Simulation summary

1. orthorhombic KCuS (#62): r²SCAN B0 19 GPa
2. monoclinic Sc12V8C19 (#10): r²SCAN formation enthalpy -0.64 eV per atom
3. Ca3MgCdO5 (Cm): r²SCAN (remark: or more) mh* along the heaviest direction 50 m_0
4. orthorhombic Ca5La4Ge10 (#38): r²SCAN calculated density 5.11 g/cm^3, ΔE vs. competing phases 43 meV atom⁻¹, E_coh per atom 4.21 eV per atom, total density of states (TDOS) at EF 0.45 per eV per atom
5. orthorhombic Mg2GaPN4 (#31): a hybrid's calculation of manganese's light (HSE06 ΔSCF on r2SCAN+U's structure, scaled to measurement) Mn²⁺ emission energy 1.85 eV
6. triclinic Li7Cd5GaGe3O16 (#1): r²SCAN shear modulus of elasticity 34 GPa, modulus of elasticity 90 GPa
7. orthorhombic Y2SiO4S (#57): r²SCAN volume 14.0 Å³ per atom
8. CaFe15ScGe7O32 (P1): r2SCAN+U (remark: the magnetic order is undecided) maximum atomic magnetic moment μ_max 3.88 μB, volume magnetization μ0M 0.06 T, FM stabilisation energy against the most favourable competing order -10.4 meV per magnetic atom
9. cubic In3GaBi4 (#215), (110) surface plane: RPBE surface energy γ 0.20 J m⁻²
10. rhombohedral NaHfTi2N4 (#160): r²SCAN volume 11.1 Å³ per atom
11. Sc2ZrO5 (C2/c): HSE06 computed smallest valence-to-conduction band separation at the same k-point 5.64 eV
12. Cu4HfTe4 (I-42m): r2SCAN+rVV10 computed bandgap 1.37 eV
13. monoclinic MgZn2Cl6 (#15): a search for hops corrected in HSE06 (with a learned potential, which alone relaxed some or all structures) activation energy for magnesium migration by the vacancy mechanism along the most favourable path, calculated with HSE06 0.96 eV
14. tetragonal MgZn2Be3Te6 (#122): a search for surface states (r2SCAN+rVV10) (remark: may differ on a face or cut of like energy) computed total in-gap energy width of surface states 0.12 eV, computed extent of occupied surface states into the band gap 0.00 eV, computed extent of unoccupied surface states into the band gap 0.12 eV
15. trigonal Hf6Ti3C2N6 (#162), dilute limit of Cu doping: r²SCAN Cu solution energy E_sol 2.38 eV, copper solution energy E_sol at saturation 2.46 eV, volume change per Cu solute atom 10.9 Å3, ΔH_sol(saturation) − ΔH_sol(elemental reference) 0.09 eV
16. hexagonal MoTe (#176): LDA formation enthalpy -0.17 eV per atom